Computed values

According to HSE12s, huntite-type YAl3B4O12 (pressure: 16 GPa) has a computed smallest direct gap of 8.008 eV. Measurements on YAl3B4O12 (R32) at ambient pressure find an optical gap of 7.5 eV (ultraviolet transmission cutoff). At the revTPSS level, tialite (dialuminium titanium pentaoxide) (biaxial ε∥ = -2.4%, (001) plane) shows a computed smallest direct gap of 3.508 eV. At the r²SCAN level, LaBi2O4Cl in P4/mmm shows a computed smallest direct gap of 2.033 eV. Measurements on LaBi2O4Cl (P21/c) find a band gap of 2.79 eV (powder, optical absorption edge). According to HSE, Ge4SO7 in R3 has a computed smallest direct gap of 1.401 eV. At the HSE12 level, epsilon-bismuth sesquioxide in Pccn (biaxial ε∥ = -2.4%, (001) plane) shows a computed smallest direct gap of 3.442 eV. Measurements on unstrained Bi2O3 (β, tetragonal, P-421c) find a band gap of 2.58 eV. According to vdW-DF-C09, AgAlGeS4 in I-4 (uniaxial [001] strain of +2%) has a computed smallest direct gap of 2.236 eV. According to HSE, tetragonal barium tungsten oxide (under +6.75% shear between [001] and [110]) has a computed smallest direct gap of 6.366 eV, an energy relative to the unstrained cell of 6.467 meV/atom and a shear stress of 1.813 GPa. According to DSH, ZnLuAlSe4 in I-4 has a computed smallest direct gap of 4.099 eV. At the B1WC level, InAl3Se4 in P63mc shows a computed smallest direct gap of 2.353 eV and a median energy of the optical transitions of 5.782 eV. At the DD-RSH-CAM level, K2Ti4O9 (potassium tetratitanate) in C2/m (uniaxial [010] strain of +2.4%) shows a computed smallest direct gap of 6.647 eV. As measured, unstrained K2Ti4O9 (C2/m) has a band gap of 3.54 eV (optical absorption edge). According to r2SCAN0, Ba4SnGe3O12 in P1 (+1% biaxial strain in the (001) plane) has a computed smallest direct gap of 5.824 eV. According to M08-HX, CsYHgSe3 in Cmcm (+1.5% [010] uniaxial strain, lateral dimensions fixed) has a computed smallest direct gap of 4.538 eV. As measured, unstrained CsYHgSe3 (orthorhombic, Cmcm) has an optical gap of 2.54 eV (single crystal, (001) face).